r2SCAN run on PaRu2In (space group Fm-3m, #225), under biaxial strain of +1.6% in the (001) plane finished: computed band gap = 0.00 eV
r²SCAN+rVV10 run on 2H-WSe2 (space group P63/mmc, #194), applied [1-100]–[11-20] shear of +2.25% (remark: doubtful) finished: electron band mass = 0.50 mₑ
HSE06+D3(BJ) run on C14H6Br2O2 (space group P-1, #2), at 2 GPa finished: computed lowest direct bandgap = 2.045 eV
r2SCAN run on ordered Cd0.4Zn0.6Se (space group I-4m2, #119) finished: computed band gap = 1.38 eV
EAM (force field) run on Fe2Co3Pt (space group P-3m1, #164) (remark: without LO-TO splitting) finished: ω_max(Γ) = 297 cm⁻¹
PBEsol run on HfNiCuAl (space group P-3m1, #164) finished: computed band gap = 0.00 eV
PBEsol run on TiAg3 (space group Fm-3m) finished: average DOS within approximately ±0.2 eV of the Fermi level = 0.890 states/eV per atom, Fermi velocity averaged over the Fermi surface = 3.120 10⁵ m/s
SevenNet-0 (machine-learned potential) run on Co5NiCu4 (space group P3m1, #156) finished: single-crystal elastic constant C44 = 34.32 GPa, polycrystalline Poisson's ratio ν (Hill average) = 0.371, polycrystalline P-wave velocity = 5.068 km/s, shear sound speed (polycrystalline) = 2.297 km/s, Debye temperature Θ_D from the average sound velocity = 343.8 K
rVV10 run on C10H24P2O4 (space group C2/m, #12), uniaxially strained by +2% along [001] finished: maximum distance from O to its first-shell neighbors = 1.270 Å, mean ε_trans = -0.777 %
LDA run on C2H4P4 (space group Cc, #9), at 1.5 GPa finished: computed lowest direct bandgap = 1.704 eV
PBEsol run on PdNi6 (space group C2/m, #12) finished: average volume per atom = 11.1 A^3/atom
r2SCAN run on Pt2RhAl3 (space group P4/mmm, #123) finished: mass per unit volume = 11.34 g/cc, average nearest-neighbor distance = 2.623 Å, average of the 8 shortest interatomic distances from the Pt site = 2.664 Å
HSE06 run on Au3InBi (space group P3m1, #156), under biaxial strain of +3% in the (0001) plane finished: average DOS within approximately ±0.2 eV of the Fermi level = 0.262 states/eV per atom
AM05 run on WAg2Ni2 (space group C2/m, #12) (remark: doubtful: it includes the strain energy of another functional's geometry) finished: formation enthalpy = 0.33 eV atom⁻¹
HSE06 run on ordered MgSn0.5Si0.5N2 (space group I-4, #82), under biaxial strain of -1.5% in the (001) plane finished: computed lowest direct bandgap = 3.776 eV
SCC-DFTB+LJ (tight binding) run on C22H12N2O2S (space group P-1) finished: computed band gap = 1.61 eV
MACE-MPA-0 (machine-learned potential) run on Ga2AlAs3 (space group Cmc21, #36), Cmc21 atomic arrangement with 33% mixed pairs (remark: without LO-TO splitting) finished: ω_max(Γ) = 330 cm⁻¹
LDA run on Li2AgCl (space group Cmcm, #63) finished: formation enthalpy = -0.99 eV atom⁻¹
r2SCAN run on Pb2CrWO6 (space group Fm-3m, #225), uniaxially strained by +1.6% along [110] finished: net spin moment = 0.20 Bohr magnetons per atom
HSE06+D3(BJ) run on C6H4ClNO (space group P21, #4), under biaxial strain of -1% in the (100) plane finished: computed band gap = 2.08 eV
SCAN run on HfMnCrO6 (space group P312, #149) finished: net spin moment = 0.56 Bohr magnetons per atom
PBEsol run on YHfPt6 (space group P4/mmm, #123) finished: single-crystal elastic constant C33 = 320.1 GPa, single-crystal elastic constant C44 = 123.7 GPa, polycrystalline Poisson's ratio ν (Hill average) = 0.303, polycrystalline P-wave velocity = 4.420 km/s, shear sound speed (polycrystalline) = 2.348 km/s, Debye temperature Θ_D from the average sound velocity = 308.2 K
MS-B86bl run on Ca2SnO4 (space group Pbam, #55) finished: computed band gap = 3.12 eV [observed: band gap = 5.05 eV]
HSE06+D3 run on Ti2I5Br (space group Amm2), +3% biaxial strain in the (001) plane finished: computed band gap = 1.61 eV
v2-sregTM run on Hf2VS2Se4 (space group P-3m1), +1.6% uniaxial strain along [0001], other dimensions held finished: computed band gap = 0.00 eV
PBEsol run on γ-TeO2, uniaxially strained by +2% along [001] finished: strong-absorption onset (α = 10 μm⁻¹) = 3.302 eV, spectral reflectance at 589 nm = 19.91 %, refractive index at a wavelength of 589 nm = 2.611, k at 589 nm = 0.000, refractive index at a wavelength of 193 nm = 1.980, k at 193 nm = 1.658 [observed: unstrained TeO2 (P41212): refractive index = 2.27 (at 633 nm)]
rVV10 run on C14H8ClNO2 (space group P212121, #19), at 4.5 GPa finished: average volume per atom = 8.7 A^3/atom [observed: C14H8ClNO2 (P212121) at ambient pressure: volume = 10.99 Å³/atom (294 K, diffraction)]
optB88-vdW run on antifluorite Li2Se (space group Fm-3m) finished: average volume per atom = 18.1 A^3/atom [observed: volume = 18.05 Å³/atom (diffraction)]
LDA run on HfSnSe2Te2 (space group Pm), -3% biaxial strain in the (001) plane finished: average DOS within approximately ±0.4 eV of the Fermi level = 0.305 states/eV per atom
SevenNet-0 (machine-learned potential) run on Ag4Zn2TiGeTe8 (space group C2, #5) finished: lowest zone-center optical phonon frequency (negative if imaginary) = 21.93 cm⁻¹
HSE06 run on RbAgC2 (space group P4/mmm, #123) finished: computed band gap = 3.70 eV
HSE06 run on NiCu2Mn2O6 (space group R3) finished: directional harmonic mean hole mass ⟨1/m_h*⟩⁻¹ = 1.346 mₑ, max. atomic spin moment m_s = 3.140 Bohr magnetons